First-principles data

Compound; Space group; Case; Functional; Remark; Result; experiment
TlSnSbBr6; P312; -; HSE12s; -; calculated band gap 2.72 eV; -
ZnWN2; P63mc; P = 5 GPa; r²SCAN; -; volume 10.4 Å³ per atom; -
Ga4NP2As; Pmm2; -; GFN1-xTB (tight binding); -; volume 20.2 Å³ per atom; -
Mn7Cr; I4/mmm; -; GGA-PBEsol; -; volume 10.6 Å³ per atom; -
CrCo2; Cm; at 4 GPa; GGA-PBEsol; -; calculated band gap 0.00 eV; -
RuPt; Pmma; -; r²SCAN; -; volume 14.5 Å³ per atom; -
RaP2O6; P-31m; -; SCAN; -; volume 12.1 Å³ per atom; -
Ca2PbCl6; P-31m; -; PET-OMAD-S+D3(BJ) (machine-learned potential); -; volume 26.8 Å³ per atom; -
Mg2PN3; Cmc21; -; HSE06; -; calculated band gap 5.13 eV; band gap = 5.0 eV (powder, diffuse reflectance)
GaIn3P2Sb2; Pm; -; rev-vdW-DF2; -; volume 28.9 Å³ per atom; -
Sc3Cu4; I4/mmm; +0.8% biaxial strain in the (001) plane; r²SCAN; -; volume 16.4 Å³ per atom; -
VSe; Cmcm; +3% uniaxial strain along [010]; HSE06; -; net moment 0.00 μB per atom; -
CsNa4LiBi2; P3m1; -; HSEsol; doubtful: the gap is so narrow that the bands may be crossed or inverted; calculated band gap 0.08 eV; -
Mg3VNi4; R-3m; under uniaxial strain of -0.8% in the [11-20] direction; SevenNet-l3i5 (machine-learned potential); -; volume 13.6 Å³ per atom; -
Ca4Ni4Cd; C2/m; on the lattice of Ca4Ni4Ga; HSE06; -; calculated band gap 0.00 eV; -
MnFeNi2; Pmmm; under uniaxial strain of +1.5% in the [001] direction; LDA; not the ground state; net moment 1.19 μB per atom; -